First-principles data

HSE06@PBE gives a (11-20)-oriented ordered Zn0.5Cd0.5Se surface (R3m) (4.1-Å-thick slab) an E_vac − E_VBM of 6.40 eV.

r²SCAN gives the (111) surface plane of cuprite (Cu2O) (7.3-Å-thick slab) an E_vac − E_VBM of 4.85 eV. As measured, it has an ionisation energy of 5.78 eV ((111) face, 90 K, 6 eV laser photoemission).

GGA-PBE gives a (001)-oriented Si surface (H-capped slab of thickness 14.9 Å) an E_vac − E_VBM of 4.84 eV.

PBE0@PBE gives the (010) surface plane of In2AlGaP4 (indium aluminum gallium phosphide) (Cm) (6.1-Å-thick slab) an E_vac − E_VBM of 6.18 eV.

GGA-PBEsol predicts that the (010) surface of InGaPAs (Pm) (14.2 Å film) has an E_vac − E_VBM of 5.03 eV.

HSE06@PBE gives the (010) surface plane of Nb2O5 (niobium oxide) (Pmmn) (19.3-Å-thick slab) an E_vac − E_VBM of 6.96 eV. As measured, Nb2O5 (phase not stated) has an ionisation energy of 7.79 eV.

GGA-PBEsol gives a (11-20)-oriented TiSiC2 surface (P63mc) (6.4-Å-thick slab) an E_vac − E_VBM of 4.49 eV.

LDA gives a two-dimensional (2D) nanosheet of W2MoS6 (tungsten molybdenum sulfide) (Cm) (layer count 1) an E_vac − E_VBM of 6.04 eV.

HSE06@PBE gives a (100)-oriented ordered In0.8Al0.2P surface (I-4) (18.5-Å-thick slab) an E_vac − E_VBM of 4.74 eV.

HSE06 predicts that a two-dimensional (2D) nanosheet of W3SeS5 (remark: doubtful) has an E_vac − E_VBM of 5.82 eV.

r²SCAN gives the (110) surface plane of CrTaO4 (chromium tantalum oxide) (I41md) (4.6-Å-thick slab) an E_vac − E_VBM of 6.55 eV.

r2SCAN+D3(BJ)-ATM gives the (11-20) surface of Ga2AlP2As (P3m1) (5.9 Å film) an E_vac − E_VBM of 5.64 eV.

WC predicts that a (11-20)-oriented ordered Mg0.5Zn0.5Te surface (P3m1) (6.6-Å-thick slab) has an E_vac − E_VBM of 5.62 eV.

GGA-PBEsol gives the (11-20) surface plane of YAlO3 (yttrium aluminum oxide) (R-3c) (10.5-Å-thick slab) an E_vac − E_VBM of 6.59 eV.

HSEsol gives a (110)-oriented cubic AlP surface (3.9-Å-thick slab) an E_vac − E_VBM of 6.58 eV.

GGA-PBEsol gives the (001) surface plane of clausthalite (PbSe) (15.2-Å-thick slab) an E_vac − E_VBM of 4.45 eV.

GGA-PBEsol gives a (100) surface slab of HfO2 (hafnium oxide) (thickness ≈ 8 Å, S substituted for the outermost O) an E_vac − E_VBM of 6.58 eV.

GGA-PBE gives a (010)-oriented brookite TiO2 surface (13.9-Å-thick slab) an E_vac − E_VBM of 7.74 eV. As measured, TiO2 (anatase, I41/amd) has an ionisation energy of 7.3 eV (valence band maximum relative to vacuum).

r2SCAN+D3(BJ) predicts that a two-dimensional (2D) nanosheet of SnPtS2Se2 (P2/m) (layer count 1) has an E_vac − E_VBM of 6.25 eV.

LDA gives a two-dimensional (2D) nanosheet of SnHfO3 (tin hafnium oxide) (R-3) (layer count 1) an E_vac − E_VBM of 5.73 eV.

SCAN predicts that a (010)-oriented ordered In0.5Al0.5N surface (Cm) (8.3-Å-thick slab) has an E_vac − E_VBM of 5.48 eV.

GGA-PBEsol gives a (100)-oriented ordered Sn0.25Si0.75 surface (Pmma) (H-capped slab of thickness 7.9 Å) an E_vac − E_VBM of 4.63 eV.

PBE0@PBE gives a (11-20)-oriented ordered Al0.5Ga0.5N surface (P3m1) (9.4-Å-thick slab) an E_vac − E_VBM of 7.12 eV.

r²SCAN gives a (10-10) surface slab of InN (indium nitride) (roughly 12 angstroms thick) an E_vac − E_VBM of 5.23 eV.